DFT results

HSE06 gives Li3LaPAs (space group P3m1) a computed smallest direct gap of 1.363 eV.
LAK predicts that hexagonal LaYH₆O₆ (space group P-6) has a computed smallest direct gap of 4.106 eV.
PBE0@PBE predicts that GeSi3O8 (space group Pmmm) (-1.5% uniaxial strain along [001], other dimensions held) has a computed smallest direct gap of 6.960 eV.
GW (G0W0@PBEsol) predicts that wurtzite BN has a computed smallest direct gap of 10.18 eV. In experiments on BN (hexagonal (h-BN), P63/mmc), the smallest direct gap is 6.45 eV (film, doped, 300 K, photocurrent excitation spectroscopy).
WC predicts that LaNbO4 (space group Cmmm) (at 1.5 GPa) has a computed smallest direct gap of 2.427 eV. In experiments on LaNbO4 (monoclinic fergusonite, C2/c) at ambient pressure, the band gap is 4.35 eV (powder, UV-vis diffuse reflectance).
HSE06 predicts that Zn2PCl (space group P3m1) has a computed smallest direct gap of 0.437 eV.
PBE gives BeHg2Cd2Te5 (space group R3m) (on the lattice of BeHg2Zn2Te5) a computed smallest direct gap of 0.155 eV.
PBE predicts that antifluorite Rb₂Te has a computed smallest direct gap of 2.221 eV.
PBEsol gives monoclinic ordered In₀.₅Al₀.₅Sb (space group Cm) (+2% uniaxial strain along [001], other dimensions held) a computed smallest direct gap of 0.305 eV.
PBE0@PBE gives hexagonal YLuO₃ (space group P6₃/mmc) (-3.6% uniaxial strain along [0001], other dimensions held) a computed smallest direct gap of 5.830 eV.
HSE06 predicts that monoclinic BaSrTi₂O₆ (space group Cm) (+2% biaxial strain in the (001) plane, other dimensions held) has a computed smallest direct gap of 4.043 eV. Measurements on BaSrTi2O6 (alloy, Pm-3m) find a smallest direct gap of 3.96 eV (film, optical transmittance).
HSE06+D3(BJ) predicts that tetragonal ZnSc₂SiO₆ (space group I4/m) (at 2 GPa) has a computed smallest direct gap of 4.121 eV.
r2SCAN predicts that rhombohedral Ga₂InN₃ (space group R3) (-0.8% uniaxial strain along [0001]) has a computed smallest direct gap of 1.244 eV.
HSE06 gives tetragonal Se₃MoO₁₂ (space group P4) a computed smallest direct gap of 1.153 eV.
HSE06@PBE gives hexagonal SnO₂ (space group P6₃/mmc) a computed smallest direct gap of 3.501 eV. In experiments on SnO2 (P42/mnm), the band gap is 3.5 eV (n-type electrode).
HSE06 gives rhombohedral SnZrO₃ (space group R3m) a computed smallest direct gap of 3.686 eV.
GW (G0W0@PBE) gives monoclinic Ga₂Al₂PAs₃ (space group Cm) (+2% uniaxial strain along [100]) a computed smallest direct gap of 1.850 eV.
HSE06 gives tetragonal CuSn₂SbCl₈ (space group P4mm) a computed smallest direct gap of 1.274 eV.
PBE gives HfSn2SiO8 (space group Cmmm) (-1.5% biaxial strain in the (001) plane) a computed smallest direct gap of 1.799 eV.
PBEsol gives rhombohedral Sc₂InGaSe₆ (space group R3) (+2% biaxial strain in the (0001) plane) a computed smallest direct gap of 0.510 eV.
GW (G0W0@PBE) gives SrTiO3 (space group P4mm) (at 3 GPa) a computed smallest direct gap of 3.722 eV. Measurements on SrTiO3 (cubic perovskite, Pm-3m) at ambient pressure find a smallest direct gap of 3.75 eV.
HSE06@PBE gives monoclinic SnSi₂O₆ (space group C2) (-1.5% biaxial strain in the (001) plane) a computed smallest direct gap of 5.442 eV.
GW (G0W0@PBE) gives monoclinic HfPtS₂Se₂ (space group Pm) (+4.5% shear strain between [010] and [100]) a computed smallest direct gap of 1.348 eV.
PBEsol predicts that CdTe (space group P6222) (remark: doubtful: the gap is so narrow that the bands may be crossed or inverted) has a computed smallest direct gap of 0.157 eV. As measured, CdTe (F-43m) has a band gap of 1.56 eV (bulk).
HSE06@PBE predicts that orthorhombic K₄Li₂AsP (space group Amm2) has a computed smallest direct gap of 1.629 eV.
PBE gives monoclinic NaMgBO₃ (space group C2/c) (+1% uniaxial strain along [100], other dimensions held) a computed smallest direct gap of 3.573 eV.
HSE06@PBE gives Cs2SeBr6 (space group Fm-3m) (+1% biaxial strain in the (001) plane, other dimensions held) a computed smallest direct gap of 2.896 eV.
HSE06@PBE gives monoclinic ordered Mg₀.₃₇₅Zn₀.₆₂₅O (space group Pm) (-1% uniaxial strain along [001]) a computed smallest direct gap of 3.428 eV.
HSE06 predicts that half-Heusler ZrNiSn has a computed smallest direct gap of 1.230 eV. As measured, it has a smallest direct gap of 1.0 eV (half-Heusler, single crystal, optical reflectivity with Kramers-Kronig analysis).
PBEsol predicts that beta-Sn₃N₄ (space group P6₃/m) (remark: doubtful: the gap is so narrow that the bands may be crossed or inverted) has a computed smallest direct gap of 0.108 eV. Experiment gives Sn3N4 (Fd-3m) a band gap of 1.6 eV (powder, soft X-ray absorption and emission spectroscopy).
MS2 gives antifluorite Li₂S (+2% biaxial strain in the (001) plane, other dimensions held) a computed smallest direct gap of 4.777 eV.
r²SCAN0 predicts that orthorhombic MgSnTa₂O₈ (space group Amm2) (-0.5% biaxial strain in the (010) plane) has a computed smallest direct gap of 4.817 eV.